As measured, LuVO4 (I41/amd) has a band gap of 3.8 eV (single crystal). With HSE06, we obtain for scheelite-type LuVO4 (I41/a) a calculated Eg (direct) of 4.176 eV.
In the lab, In0.5Ga0.5N (alloy, wurtzite, P63mc) shows a band gap of 1.75 eV (film, 295 K, optical absorption). With HSE06, we obtain for ordered In0.5Ga0.5N (R3m) (+2% biaxial strain in the (0001) plane, other dimensions held) a calculated Eg (direct) of 1.116 eV.
Measurements on MgO4W (P2/c) find an optical gap of 4.17 eV (at an unstated temperature, by ultraviolet–visible spectroscopy, on a sample made by solid-state reaction). With SCAN, we obtain for MgO4W (Cmcm) a calculated Eg (direct) of 5.113 eV.
Experiment gives unstrained MoTe2 (P63/mmc) a smallest direct gap of 1.06 eV (spectroscopic ellipsometry). Calculations on α-MoTe2 (-1% biaxial strain in the (0001) plane) with HSE06 yield a calculated Eg (direct) of 1.517 eV.
Calculations on ScInAlN3 (P3m1) (-2.25% uniaxial strain along [1-100]) with HSE06 yield a calculated Eg (direct) of 3.357 eV.
With r2SCAN, we obtain for Mg3CdTeS3 (R3m) (-0.5% uniaxial strain along [11-20]) a calculated Eg (direct) of 2.172 eV.
Calculations on Al6N5P (P31m) with DD-PBE0 yield a calculated Eg (direct) of 4.607 eV.
With CAM-B3LYP, we obtain for Be2O4Pd (Cmmm) a calculated Eg (direct) of 6.771 eV.
With HSE06, we obtain for BaMg2P2O8 (P-3) (on the lattice of SrMg2P2O8) a calculated Eg (direct) of 6.820 eV.
In the lab, Al0.5In0.5P (alloy, F-43m) shows a smallest direct gap of 2.69 eV (film, 5 K). Calculations on InAlP2 (R3m) with evGW0@r²SCAN yield a calculated Eg (direct) of 2.411 eV.
Calculations on O4SnTi (I-4m2) (+4.5% biaxial strain in the (001) plane, other dimensions held) with M08-HX yield a calculated Eg (direct) of 7.345 eV.
With LC-ωPBE, we obtain for Al3As4In2Sb (Cm) a calculated Eg (direct) of 6.158 eV.
Calculations on SrCd2PbTeSe3 (Pm) with r²SCAN+rVV10 yield a calculated Eg (direct) of 1.754 eV.
With HSE06, we obtain for Ba2NbO6Tl (Fm-3m) a calculated Eg (direct) of 4.077 eV.
Measurements on unstrained AgAlSe2 (I-42d) find a band gap of 2.55 eV. With PBEsol, we obtain for AgAlSe2 (R-3m) (on the lattice of AgAlS2) a calculated Eg (direct) of 1.773 eV.
Calculations on C4CdHgN4SSe3 (P1) with evGW0@r²SCAN yield a calculated Eg (direct) of 4.646 eV.
In the lab, Al2O3 (hR10, R-3c) shows a band gap of 8.7 eV (ceramic, >99% purity). Calculations on Al2O3 (R-3) with DD-r²SCANH yield a calculated Eg (direct) of 10.04 eV.
Calculations on Cd2HgZnTe4 (Pmm2) with r2SCAN yield a calculated Eg (direct) of 0.741 eV.
With AM05, we obtain for ordered Cs0.5K1.5S (P-4m2) a calculated Eg (direct) of 2.409 eV.
With LDA+SOC, we obtain for K2Li2ThO4 (C2/m) a calculated Eg (direct) of 2.846 eV.
Calculations on AlCLi (F-43m) with LC-ωPBE yield a calculated Eg (direct) of 9.444 eV.
With HSE12s, we obtain for InAl3PAs3 (Pmm2) (at 4 GPa) a calculated Eg (direct) of 1.917 eV.
Calculations on CdCu2PbS2Se2 (Fmm2) with HISS (remark: doubtful) yield a calculated Eg (direct) of 0.648 eV.
With rSCAN, we obtain for Hg3Mg2Se3Te3Zn (Cm) a calculated Eg (direct) of 0.427 eV.
With HSE06, we obtain for Al2BaSe6Si (P1) a calculated Eg (direct) of 3.451 eV.
With LAK, we obtain for Ag2S3SeSiZn (Cm) a calculated Eg (direct) of 1.805 eV.
Calculations on CdPbSr2Te4 (P2/m) with HSE06 yield a calculated Eg (direct) of 1.846 eV.
When LaLuO3 (perovskite, Pnma) is measured, the optical gap is 5.6 eV. Calculations on LaLuO3 (R-3) with HSE06 yield a calculated Eg (direct) of 5.854 eV.
Calculations on K3NaO10S4 (Pm) with AM05 yield a calculated Eg (direct) of 3.291 eV.
With HSE06, we obtain for O3SbY (R3m) a calculated Eg (direct) of 4.891 eV.
Calculations on Ba2MgF6 (I4/mmm) (+0.75% biaxial strain in the (001) plane) with mBJ yield a calculated Eg (direct) of 8.764 eV.
Calculations on CsGaHSb (P3m1) with HSE06 yield a calculated Eg (direct) of 1.289 eV.